DFT results

| Formula | Symmetry | System | Theory | Remark | Result | experiment |
|---|---|---|---|---|---|---|
| CdZnTe<sub>2</sub> | P-4m2 | Hg<sub>Zn</sub> center, 1 out of 8 | DD-RSH-CAM | - | calculated max. energy gap near E<sub>F</sub> 1.860 eV; calculated HOMO-LUMO energy gap ΔE<sub>HL</sub> 1.860 eV | - |
| 2H-ScCuO2 | P63/mmc | - | HSEsol | - | calculated max. energy gap near E<sub>F</sub> 3.637 eV; calculated HOMO-LUMO energy gap ΔE<sub>HL</sub> 3.637 eV | ScCuO2 (phase not stated): optical gap 3.3 eV |
| Rb<sub>2</sub>P<sub>3</sub> | Fmmm | neutral V<sub>P</sub> center (site 1 of 2), supercell of 30 atoms | DD-r2SCANH | doubtful | calculated max. energy gap near E<sub>F</sub> 1.382 eV | - |
| HgZn<sub>5</sub>SeTe<sub>5</sub> | Cm | - | GW (G₀W₀@r2SCAN) | - | calculated max. energy gap near E<sub>F</sub> 1.460 eV; calculated HOMO-LUMO energy gap ΔE<sub>HL</sub> 1.460 eV | - |
| In<sub>2</sub>Ga<sub>4</sub>PAs<sub>5</sub> | P3m1 | neutral V<sub>Ga</sub> center (site 4 of 4), supercell of 36 atoms | r2SCAN meta-GGA | doubtful | calculated max. energy gap near E<sub>F</sub> 0.259 eV | - |
| Cs<sub>2</sub>N<sub>3</sub>Br | P4/mbm | neutral V<sub>Cs</sub> center, supercell of 24 atoms | HSE06 hybrid DFT | - | calculated max. energy gap near E<sub>F</sub> 4.775 eV; calculated HOMO-LUMO energy gap ΔE<sub>HL</sub> 0.261 eV; net spin magnetic moment per cell 1 μ_B; highest spin moment of any atom 0.068 μ_B | - |
| AlB2As3 | P3m1 | Te substituting for As (next to 3 Al and 1 B), 1 in 27 | HSE06 hybrid DFT | - | calculated max. energy gap near E<sub>F</sub> 0.813 eV; calculated HOMO-LUMO energy gap ΔE<sub>HL</sub> 0.000 eV | - |
| Ga<sub>4</sub>AlP<sub>2</sub>As<sub>3</sub> | P1 | - | DFT (PBEsol) | - | calculated max. energy gap near E<sub>F</sub> 1.165 eV; calculated HOMO-LUMO energy gap ΔE<sub>HL</sub> 1.165 eV | - |
| Cu2GaAlO4 | Imm2 | Hg substituting for Cu (site 2 of 3), 1 in 8 | BLYP | - | calculated max. energy gap near E<sub>F</sub> 0.740 eV; calculated HOMO-LUMO energy gap ΔE<sub>HL</sub> 0.000 eV | undoped CuAl0.5Ga0.5O2 (alloy, R-3m): band gap 2.84 eV (optical absorption) |
| VPt<sub>3</sub>S<sub>2</sub>Se<sub>6</sub> | - | Rh<sub>Pt</sub> center (site 3 of 3) in a sheet, with 16.7% rhodium | r2SCAN+rVV10 | - | calculated max. energy gap near E<sub>F</sub> 0.335 eV; calculated HOMO-LUMO energy gap ΔE<sub>HL</sub> 0.335 eV | - |
| Ca5P3H | P63/mcm | neutral Ar interstitial, 36-atom cell | evGW@r2SCAN | - | calculated max. energy gap near E<sub>F</sub> 2.096 eV; calculated HOMO-LUMO energy gap ΔE<sub>HL</sub> 2.096 eV | - |
| Mg<sub>2</sub>TaN<sub>3</sub> | C2/m | Mo<sub>Ta</sub> center, 1 out of 6 | HSE06 hybrid DFT | doubtful | calculated max. energy gap near E<sub>F</sub> 0.873 eV | - |
| Ga3Al2BAs6 | C2 | neutral Ga vacancy (site 2 of 3), 72-atom cell | rev-vdW-DF2 | - | calculated max. energy gap near E<sub>F</sub> 0.667 eV; calculated HOMO-LUMO energy gap ΔE<sub>HL</sub> 0.000 eV | - |
| TlMnAlF<sub>6</sub> | P312 | Cl<sub>F</sub> center, 1 out of 18 | DFT-LDA | - | calculated max. energy gap near E<sub>F</sub> 2.648 eV; calculated HOMO-LUMO energy gap ΔE<sub>HL</sub> 2.648 eV | - |
| Li<sub>4</sub>Cl<sub>3</sub>Br | Pm-3m | Pb<sub>Li</sub> center (next to 6 Cl), 1 out of 32 | HSE06 hybrid DFT | - | calculated max. energy gap near E<sub>F</sub> 4.887 eV; net spin magnetic moment per cell 1 μ_B; highest spin moment of any atom 0.321 μ_B | - |
| La<sub>3</sub>ScO<sub>6</sub> | Amm2 | - | optB86b-vdW | - | calculated max. energy gap near E<sub>F</sub> 3.672 eV; calculated HOMO-LUMO energy gap ΔE<sub>HL</sub> 3.672 eV | - |
| rhombohedral molybdenum disulfide | - | Rh<sub>Mo</sub> center, with 14.3% rhodium | DFT-LDA | - | calculated max. energy gap near E<sub>F</sub> 0.226 eV; calculated HOMO-LUMO energy gap ΔE<sub>HL</sub> 0.000 eV | - |
| Mg<sub>2</sub>Cd<sub>3</sub>SSe<sub>4</sub> | Cm | - | MN12-SX | - | calculated max. energy gap near E<sub>F</sub> 1.996 eV; calculated HOMO-LUMO energy gap ΔE<sub>HL</sub> 1.996 eV | - |
| chalcopyrite zinc tin arsenide | - | - | r2SCAN+rVV10+SOC | - | calculated max. energy gap near E<sub>F</sub> 0.275 eV; calculated HOMO-LUMO energy gap ΔE<sub>HL</sub> 0.275 eV | band gap 0.67 eV |
| RbMgSb | P4/nmm | neutral V<sub>Sb</sub> center, supercell of 48 atoms | HSE06 hybrid DFT | - | calculated max. energy gap near E<sub>F</sub> 1.247 eV; net spin magnetic moment per cell 1 μ_B; highest spin moment of any atom 0.014 μ_B | - |
| HfK₂H₆ | #189 | Rb atom occupying a K lattice site, 16.7% Rb-doped | DD-PBE0 | - | calculated max. energy gap near E<sub>F</sub> 5.815 eV; calculated HOMO-LUMO energy gap ΔE<sub>HL</sub> 5.815 eV | - |
| Cu2CdGeTe4 | I-42m | Ag substituting for Cu, 1 in 8 | GW (G₀W₀@r2SCAN) | - | calculated max. energy gap near E<sub>F</sub> 0.278 eV; calculated HOMO-LUMO energy gap ΔE<sub>HL</sub> 0.264 eV | - |
| WMo<sub>3</sub>Se<sub>6</sub>Te<sub>2</sub> | Pmm2 | Sb<sub>Te</sub> center, 1 out of 4 | DFT-LDA | - | calculated max. energy gap near E<sub>F</sub> 0.596 eV; calculated HOMO-LUMO energy gap ΔE<sub>HL</sub> 0.000 eV | - |
| zinc-blende ZnS | - | Ag<sub>Zn</sub> center, 1 out of 27 | PBEsol+D3(BJ) | - | calculated max. energy gap near E<sub>F</sub> 1.758 eV; calculated HOMO-LUMO energy gap ΔE<sub>HL</sub> 0.000 eV | undoped ZnS (zincblende, F-43m): band gap 3.66 eV (300 K) |
| AlSeI | C2/m | Cl substituting for I, 1 in 12 | rVV10 | - | calculated max. energy gap near E<sub>F</sub> 1.686 eV; calculated HOMO-LUMO energy gap ΔE<sub>HL</sub> 1.686 eV | - |
| Cd<sub>2</sub>HgS<sub>3</sub> | P3m1 | - | HSE06@PBE | - | calculated max. energy gap near E<sub>F</sub> 1.286 eV; calculated HOMO-LUMO energy gap ΔE<sub>HL</sub> 1.286 eV | - |
| Sn<sub>8</sub>GeSi<sub>7</sub> | P-4 | - | GW (G₀W₀@HSE06) | - | calculated max. energy gap near E<sub>F</sub> 0.548 eV; calculated HOMO-LUMO energy gap ΔE<sub>HL</sub> 0.548 eV | - |
| HgZn<sub>3</sub>S<sub>4</sub> | Pm | - | DFT (PBEsol) | - | calculated max. energy gap near E<sub>F</sub> 1.088 eV; calculated HOMO-LUMO energy gap ΔE<sub>HL</sub> 1.088 eV | - |
| Rb2TaSCl5 | I4mm | - | HSE06 hybrid DFT | - | calculated max. energy gap near E<sub>F</sub> 3.369 eV; calculated HOMO-LUMO energy gap ΔE<sub>HL</sub> 3.369 eV | - |
| cubic SrTiO3 | Pm-3m | Ca substituting for Sr, 1 in 8 | HISS | doubtful: the cell's symmetry or starting geometry may have kept it from a lower structure | calculated max. energy gap near E<sub>F</sub> 4.120 eV; calculated HOMO-LUMO energy gap ΔE<sub>HL</sub> 4.120 eV | undoped SrTiO3 (perovskite, Pm-3m): band gap 3.25 eV (ellipsometry) |
| AgCd<sub>2</sub>AlS<sub>4</sub> | I-42m | Hg<sub>Al</sub> center, 1 out of 4 | RS-DDH | - | calculated max. energy gap near E<sub>F</sub> 1.658 eV; calculated HOMO-LUMO energy gap ΔE<sub>HL</sub> 0.000 eV; highest spin moment of any atom 0.149 μ_B | - |
| barium aluminum tantalate (Ba<sub>2</sub>AlTaO<sub>6</sub>) | Fm-3m | Nb<sub>Ta</sub> center, 1 out of 4 | HSE06 hybrid DFT | - | calculated max. energy gap near E<sub>F</sub> 4.755 eV; calculated HOMO-LUMO energy gap ΔE<sub>HL</sub> 4.755 eV | - |